NiP in Cmcm / DFT-LDA / average vF: 6.670 10⁵ m/s
NiAs-type TiSe in P63/mmc, +2% (11-20) biaxial strain / HSE (remark: doubtful) / average vF: 3.359 10⁵ m/s
Au3Ni in I4/mmm / OFR2 (remark: doubtful) / average vF: 5.384 10⁵ m/s
ZrS in P4/nmm, +0.8% (110) biaxial strain / TM (remark: doubtful) / average vF: 4.529 10⁵ m/s
AgInTe2 in P3m1 / GGA-PBEsol (remark: doubtful) / average vF: 2.973 10⁵ m/s
AgPdY2 in P4/mmm, under biaxial strain of +2% in the (110) plane, other dimensions fixed / optB88-vdW (remark: doubtful) / average vF: 4.553 10⁵ m/s / E(ε) − E(0): 9.311 meV/atom
ZnMoNb2 in P4/mmm / HSE (remark: doubtful) / average vF: 5.027 10⁵ m/s
RhLi in P-6m2 / HISS (remark: doubtful) / average vF: 6.386 10⁵ m/s
AgCuAu in P3m1 / HSEsol (remark: doubtful) / average vF: 13.06 10⁵ m/s
TiZr in P21/m, on the lattice of TiTa / MS1 (remark: doubtful) / average vF: 2.588 10⁵ m/s
AlGa in P-6m2 / GGA-PBEsol (remark: doubtful) / average vF: 14.69 10⁵ m/s
B19 AuTi in Pmma, under biaxial strain of +1.5% in the (001) plane, other dimensions fixed / GGA-PBEsol / average vF: 3.048 10⁵ m/s / spin polarization near the Fermi level: 10.99 % / maximum local spin moment: 0.487 μB / E(ε) − E(0): 7.777 meV/atom / direction-averaged in-plane stress σip (positive for tension): 4.717 GPa [experiment: unstrained AuTi (orthorhombic Pmma): ordered moment 0.15 μB (for Ti, neutron diffraction)]
RhWTaTi in F-43m / HSEsol / average vF: 3.524 10⁵ m/s
Pt2NbZn in P4/mmm, cell parameters taken from MgNbPt2 / r²SCAN (remark: doubtful) / average vF: 6.180 10⁵ m/s
TaPd2 in Immm / r²SCAN / average vF: 5.415 10⁵ m/s
PdTi in P4/nmm / r²SCAN+SOC (remark: doubtful) / average vF: 2.336 10⁵ m/s